Calculated properties

Compound & Space group & Case & Functional & Remark & EA [eV] & expt. \\
\hline
delafossite silver aluminate(11-20) surface & R-3m & 4.3 Å film & PBEsol & - & 3.72 & - \\
Hf3ZrSSe7 & Cm & sheet, 2 layers & PBE+D3(BJ) & - & 5.14 & - \\
α-germanium telluride(11-20) surface & - & 4.2 Å film & PBE0@PBE & - & 3.51 & GeTe (R3m): electron affinity = 4.2 eV (2e+20 carriers per cm³, from Al-Al2O3-GeTe junction, tunnelling) \\
silver sulfide(100) surface & Cmcm & 4.7 Å film & LDA & - & 3.91 & Ag2S (P21/c): electron affinity = 3.66 eV \\
Al3BN4 & - & isolated sheet & HSE06@PBE & - & 2.07 & - \\
Ba2LaNbO6 & C2/m & (010) surface, 9.2 Å film & AM05 & - & 2.41 & - \\
BiSb3S4Te2 & - & isolated sheet & HSEsol & doubtful & 4.92 & - \\
rutile tin dioxide(110) surface & P4_2/mnm & 10.1 Å film & PBEsol & - & 6.50 & SnO2 (P42/mnm): electron affinity = 4.8 eV \\
Mo3SSe3Te2 & - & neutral Mo-site vacancy (VMo) (next to 2 S, 2 Se and 2 Te) in a sheet, 27-atom cell & HSE06@PBE & doubtful: the step to a band edge, which was taken from another method's bands, may not hold here & 4.58 & - \\
HfO2 & P42/nmc & (100) surface, 3.6 Å film & PBE & - & 2.26 & HfO2 (phase not stated): electron affinity = 2.7 eV \\
BeMgO2(11-20) surface & P3m1 & 6.1 Å film & PBEsol & - & 2.19 & - \\
GaTe & R3m & sheet, 2 layers & LDA & doubtful & 4.30 & - \\
WMoSe2Te2 & Cm & sheet, 1 layer & LDA & - & 3.89 & - \\
indium monotelluride(101) surface & I4/mcm & 8.1 Å film & r2SCAN & - & 4.00 & - \\
ordered CdS0.75Se0.25(010) surface & Cm & 10.6 Å film & PBE & - & 4.36 & - \\
BiSbTe3 & R3m & sheet, 1 layer & PBE+D3 & - & 4.25 & - \\
arsenic triselenide & P2_1/c & isolated sheet, 1 layer & HSE06@PBE & - & 3.50 & - \\
In2GaAl2As5(010) surface & Cm & 4.1 Å film & HSE06@PBE & - & 3.36 & - \\
rocksalt tin selenide(001) surface & Fm-3m & 12.0 Å film & BLYP & - & 3.20 & SnSe (orthorhombic (GeS-type, Pnma)): electron affinity = 4.03 eV ((100) face, photoemission plus optical absorption) \\
MgHg2Zn3O6 & C2 & (100) surface, 15.2 Å film & PBEsol & - & 5.39 & - \\
rocksalt sodium iodide(110) surface & - & 11.3 Å film & r2SCAN & - & 1.93 & NaI (Fm-3m): electron affinity = 1.5 eV \\
cesium lead bromide(100) surface & I4/mcm & 15.9 Å film & LDA & - & 3.91 & - \\
ZnSiPAs(010) surface & Cc & 7.7 Å film & r2SCAN & - & 4.59 & - \\
Pb2SnSe2Te(100) surface & Imm2 & 6.5 Å film & HSE06 & doubtful: the step to a band edge, which was taken from another method's bands, may not hold here & 4.19 & - \\
lutetium fluoride(10-10) surface & P-3m1 & 16.5 Å film & PBEsol & - & 2.02 & - \\
antifluorite Li2Te & Fm-3m & (111) surface, 7.4 Å film & PBEsol & - & 1.68 & - \\
silver indium sulfide(11-20) surface & P3m1 & 4.1 Å film & PBEsol & - & 3.92 & - \\
Ga3Se2S & Cm & isolated sheet, 2 layers & LDA & doubtful & 4.45 & - \\
Mg5SSe3Te & Imm2 & (100) surface, 6.4 Å film & TPSS & - & 3.16 & - \\
ordered W0.5Mo0.5O3 & Pm & isolated sheet, 2 layers & rVV10 & doubtful & 8.07 & - \\
boron nitride & Fmm2 & isolated sheet, 1 layer & rSCAN & - & 0.88 & BN (cubic, F-43m): electron affinity = -0.3 eV \\
SnGe2SeTe2 & P3m1 & (11-20) surface, 6.3 Å film & PBEsol & - & 4.27 & - \\